DFT results

crystal; space group; system; theory; remark; result; experimental value
cesium silver copper oxide Cs2AgCuO2; No. 12; (010)-oriented surface, film thickness 8.9 Å; MACE-MPA-0 (machine-learned potential); -; surface energy 0.20 J/m^2; -
rutile TiO2; P42/mnm; -; DFT-PBEsol; -; calculated minimum vertical band gap 1.860 eV; smallest direct gap = 3.2 eV (rutile)
InAlAsP; No. 25; neutral vacancy on the arsenic sublattice, 32-atom supercell; DFT-PBEsol; doubtful; net spin magnetization integrated over the cell 0.926 μB; -
(110) B2 RuAl surface; -; film thickness 6.4 Å; DFT-PBEsol; -; density of electronic states g(E) within roughly 0.2 eV on either side of the Fermi level 0.987 states/eV per atom; -
Mg3Al3Cd intermetallic; No. 8; -; DFT-PBE; -; density of electronic states g(E) within roughly 0.4 eV on either side of the Fermi level 0.357 states/eV per atom; -
Mg3Cu2Ag3 intermetallic; No. 21; -; DFT-PBEsol; -; "mass per unit volume 6.838 g/cm³; ⟨d_NN⟩ 2.727 Å; cell parameter a 5.433 Å; lattice constant b 8.490 Å; c lattice constant 5.514 Å; mean bond length at the Cu site for 12-fold coordination 2.832 Å"; -
WSSe; No. 160; 2D slab, 4-layer slab; DFT (LDA); doubtful; electron affinity χ 5.75 eV; -
ordered WS0.5Se1.5; No. 156; chlorine replacing selenium (site 2 of 3), 1/12 substitution; PBE+D3(BJ); -; "cell parameter a 3.235 Å; c lattice constant 12.61 Å; relative variation of the volume per atom -0.875 %"; -
ordered AlAs0.875Sb0.125; No. 6; neutral aluminum-on-arsenic antisite (site 6 of 7), 32-atom supercell; TPSS; doubtful: the moment doesn't fit the electron count, so bands are partly filled on this k-mesh; "net spin magnetization integrated over the cell 0.667 μB; largest local magnetic moment (spin contribution) 0.052 μB"; -
GaAlInP3; P3m1; (11-20) surface, 5.9 Å film; r2SCAN+D3(BJ)-ATM; -; ionization energy 5.68 eV; -
magnesium tungsten boride Mg2WB6; No. 191; cadmium replacing magnesium, 1/8 substitution; DFT-PBEsol; -; substitution energy 2.21 eV; -
Al3In3Ga2P6As2; No. 1; -; r2SCAN+rVV10; -; harmonic mean of the directional hole effective masses 0.314 m_e; -
LiRuGa2 intermetallic; No. 225; (110)-oriented surface, film thickness 8.6 Å; DFT-PBE; -; "⟨d_NN⟩ 2.576 Å; vertical distance between the film's topmost and bottommost nuclei 6.735 Å; minimum nearest-neighbour distance 2.527 Å"; -
scandium tantalum oxide ScTaO4; No. 7; -; DFT-PBEsol; -; mean bond length at the Ta site for 7-fold coordination 2.056 Å; -
ordered InTe0.5Se0.5; No. 123; neutral selenium-on-indium antisite (next to 4 Se and 2 Te), 32-atom supercell; DFT-PBE; -; "average outward breathing displacement of the defect's nearest neighbours 0.128 Å; maximum atomic displacement in the host lattice 0.329 Å"; -
manganese platinum antimonide MnPtSb; No. 216; -; RPBE; -; "density of electronic states g(E) within roughly 0.4 eV on either side of the Fermi level 0.291 states/eV per atom; spin polarisation near the Fermi level 65.65 %; largest local magnetic moment (spin contribution) 3.907 μB"; ordered moment = 4.02 μB (for Mn, XMCD sum rules)
rhombohedral perovskite CsGeI3; -; neutral vacancy on the germanium sublattice, 45 atoms per supercell, pure elements as reference; DFT-PBEsol; -; formation energy 1.09 eV; -
Bi2O2S; I4/mmm; (101) surface, 10.9 Å film; MACE-MPA-0 (machine-learned potential); -; surface energy 0.33 J/m^2; -
magnesium cadmium zinc oxide MgCdZn2O4; No. 38; -; DFT-PBEsol; -; V/N 13.4 Å³ per atom; -
η-AuSn4; No. 68; -; optB88-vdW; -; density of electronic states g(E) within roughly 0.2 eV on either side of the Fermi level 0.506 states/eV per atom; -
Sc2YAlSi4O14; C2; -; WC; doubtful: it includes the strain energy of another functional's geometry; formation energy referenced to the C2 phases of ScYSi2O7 and ScAlSi2O7 23.14 meV per atom; -
yttrium scandium aluminum oxide Y2ScAlO6; No. 187; (11-20)-oriented surface, film thickness 7.0 Å; DFT-PBEsol; -; electron affinity χ 1.93 eV; -
Ti2TaMo3; Cmmm; (010) surface, 9.2 Å film; WC; doubtful: it includes the strain energy of another functional's geometry; surface energy 2.61 J/m^2; -
MgZn3O4; Amm2; -; DFT-PBEsol; -; "cell parameter a 3.264 Å; lattice constant b 7.797 Å; c lattice constant 7.791 Å"; -